Simulation summary

Task: estimate the DFT (PBEsol) result for orthorhombic NaLiAg4Cl6 [Cmmm].
Answer: density 4.665 g cm⁻³, mean nearest-neighbour distance 2.669 Å, unit cell dimension a 5.430 Å, b 16.29 Å, lattice parameter c 5.426 Å and mean separation ⟨d⟩ between sodium and its 6 closest neighbors 2.741 Å

Q: What does r2SCAN meta-GGA give for monoclinic Zr3MnIn6 [Pm]?
A: The density is 7.815 g cm⁻³, the mean nearest-neighbour distance is 2.979 Å, the unit cell dimension a is 6.905 Å, the b is 4.428 Å, the lattice parameter c is 7.073 Å and the conventional unit cell angle β is 91.33 degrees.

Task: estimate the DFT (PBEsol) result for monoclinic Zr4Ga2Se3S5 [Cm].
Answer: density 4.606 g cm⁻³, mean nearest-neighbour distance 2.636 Å, unit cell dimension a 12.48 Å, b 7.203 Å, lattice parameter c 7.236 Å and conventional unit cell angle β 91.60 degrees

Task: estimate the DFT (PBEsol) result for orthorhombic Cd2ZnS2Se [Cmc2_1].
Answer: density 5.022 g cm⁻³, mean nearest-neighbour distance 2.409 Å, unit cell dimension a 12.15 Å, b 7.073 Å, lattice parameter c 6.668 Å and mean separation ⟨d⟩ between zinc and its 4 closest neighbors 2.383 Å

Task: estimate the HSE06 hybrid DFT result for tetragonal ZrGeO4 [I4_1/amd].
Answer: density 5.388 g cm⁻³, mean nearest-neighbour distance 1.803 Å, unit cell dimension a 6.700 Å and lattice parameter c 6.257 Å
In the lab, it shows a = 6.694, c = 6.265 Å (powder, X-ray diffraction).

Q: What does DFT (PBEsol) give for triclinic BaSrCu2O4 [P-1]?
A: The density is 5.708 g cm⁻³, the mean nearest-neighbour distance is 2.039 Å, the unit cell dimension a is 5.467 Å, the b is 5.475 Å, the lattice parameter c is 8.318 Å and the mean separation ⟨d⟩ between strontium and its 7 closest neighbors is 2.652 Å.

Q: What does DFT (PBEsol) give for orthorhombic TiNb2TaCo4Si4 [Pmm2]?
A: The density is 8.061 g cm⁻³, the mean nearest-neighbour distance is 2.540 Å, the unit cell dimension a is 3.490 Å, the b is 3.780 Å, the lattice parameter c is 11.91 Å and the mean separation ⟨d⟩ between titanium and its 12 closest neighbors is 2.648 Å.

Task: estimate the r2SCAN meta-GGA result for orthorhombic CuAgGa4As2Te4 [C222].
Answer: density 5.735 g cm⁻³, mean nearest-neighbour distance 2.544 Å, unit cell dimension a 5.926 Å, b 18.30 Å, lattice parameter c 5.929 Å and mean separation ⟨d⟩ between copper and its 4 closest neighbors 2.567 Å

Task: estimate the r2SCAN meta-GGA result for orthorhombic Ti3CoRu2Si3 [Amm2].
Answer: density 6.571 g cm⁻³, mean nearest-neighbour distance 2.432 Å, unit cell dimension a 3.609 Å, b 11.02 Å, lattice parameter c 6.210 Å and mean separation ⟨d⟩ between cobalt and its 12 closest neighbors 2.667 Å

Task: estimate the r2SCAN meta-GGA result for rhombohedral ordered Ir3Te0.5S1.5 [R3].
Answer: density 13.45 g cm⁻³, mean nearest-neighbour distance 2.360 Å, unit cell dimension a 6.159 Å, lattice parameter c 15.53 Å, mean separation ⟨d⟩ between tellurium and its 6 closest neighbors 2.611 Å and mean separation ⟨d⟩ between sulfur and its 6 closest neighbors 2.432 Å

Q: What does r2SCAN meta-GGA give for monoclinic ordered In2Se0.5S0.5 [C2/m]?
A: The density is 6.097 g cm⁻³, the mean nearest-neighbour distance is 2.828 Å, the unit cell dimension a is 12.70 Å, the b is 4.055 Å, the lattice parameter c is 12.06 Å and the conventional unit cell angle β is 90.05 degrees.

Q: What does HSE06 hybrid DFT give for orthorhombic Cs2KLi3Se3O12 [Imm2]?
A: The density is 3.113 g cm⁻³, the mean nearest-neighbour distance is 1.899 Å, the unit cell dimension a is 5.724 Å, the b is 17.23 Å, the lattice parameter c is 8.163 Å and the mean separation ⟨d⟩ between cesium and its 16 closest neighbors is 3.432 Å.

Q: What does HSE06 hybrid DFT give for monoclinic TaNbO5 [Cm]?
A: The density is 4.707 g cm⁻³, the mean nearest-neighbour distance is 1.855 Å, the unit cell dimension a is 8.533 Å, the b is 6.673 Å, the lattice parameter c is 5.800 Å and the conventional unit cell angle β is 130.9 degrees.

Task: estimate the r2SCAN meta-GGA result for triclinic Zn4Sn3GeN8 [P1].
Answer: density 6.424 g cm⁻³, mean nearest-neighbour distance 1.988 Å, unit cell dimension a 5.405 Å, b 5.754 Å, lattice parameter c 6.668 Å and mean separation ⟨d⟩ between germanium and its 4 closest neighbors 1.883 Å

Q: What does r2SCAN meta-GGA give for hexagonal Ca6CuPdGa6Sn4 [P-62m]?
A: The density is 5.294 g cm⁻³, the mean nearest-neighbour distance is 2.843 Å, the unit cell dimension a is 7.249 Å, the lattice parameter c is 8.986 Å, the mean separation ⟨d⟩ between palladium and its 9 closest neighbors is 2.826 Å and the mean separation ⟨d⟩ between copper and its 9 closest neighbors is 2.807 Å.

Task: estimate the r2SCAN meta-GGA result for triclinic In3Ga3NP4As [P1].
Answer: density 4.958 g cm⁻³, mean nearest-neighbour distance 2.251 Å, unit cell dimension a 6.743 Å, b 6.783 Å, lattice parameter c 7.534 Å and average nearest-neighbor distance for indium atoms 2.209 Å

Task: estimate the r2SCAN meta-GGA result for triclinic ordered Hf3Te0.75S0.25 [P1].
Answer: density 12.50 g cm⁻³, mean nearest-neighbour distance 2.785 Å, unit cell dimension a 5.472 Å, b 8.300 Å, lattice parameter c 8.334 Å and mean separation ⟨d⟩ between tellurium and its 9 closest neighbors 2.920 Å

Task: estimate the HSE06 hybrid DFT result for monoclinic AgCuGa2Te2Se2 [C2].
Answer: density 5.698 g cm⁻³, mean nearest-neighbour distance 2.521 Å, unit cell dimension a 8.493 Å, b 11.62 Å, lattice parameter c 5.972 Å and conventional unit cell angle β 134.3 degrees

Task: estimate the DFT (PBEsol) result for tetragonal Ti3TaCu2 [P4/mmm].
Answer: density 8.357 g cm⁻³, mean nearest-neighbour distance 2.693 Å and mean separation ⟨d⟩ between tantalum and its 8 closest neighbors 2.855 Å

Task: estimate the r2SCAN meta-GGA result for monoclinic CsKCdPbO4 [P2/m].
Answer: density 6.730 g cm⁻³, mean nearest-neighbour distance 2.390 Å, unit cell dimension a 5.975 Å, b 3.506 Å, lattice parameter c 7.009 Å and conventional unit cell angle β 111.0 degrees

Task: estimate the r2SCAN meta-GGA result for triclinic KSeO4 [P-1].
Answer: density 2.960 g cm⁻³, mean nearest-neighbour distance 1.779 Å, unit cell dimension a 5.247 Å, b 5.953 Å, lattice parameter c 7.127 Å and mean separation ⟨d⟩ between selenium and its 3 closest neighbors 1.624 Å

Task: estimate the r2SCAN+D3(BJ) result for monoclinic YSc2H3I6 [Cm].
Answer: density 5.286 g cm⁻³, mean nearest-neighbour distance 2.571 Å, unit cell dimension a 6.689 Å, b 11.59 Å, lattice parameter c 7.963 Å and conventional unit cell angle β 106.2 degrees

Q: What does DFT (PBEsol) give for Ti8Mn2Co5Rh [I4/mmm]?
A: The density is 7.193 g cm⁻³, the mean nearest-neighbour distance is 2.526 Å, the unit cell dimension a is 4.195 Å, the lattice parameter c is 23.36 Å, the mean separation ⟨d⟩ between rhodium and its 14 closest neighbors is 2.749 Å and the mean separation ⟨d⟩ between cobalt and its 14 closest neighbors is 2.727 Å.

Task: estimate the DFT (PBEsol) result for monoclinic Cd3TeSe2 [C2].
Answer: density 6.484 g cm⁻³, mean nearest-neighbour distance 2.682 Å, unit cell dimension a 21.16 Å, b 4.351 Å, lattice parameter c 7.394 Å and conventional unit cell angle β 110.4 degrees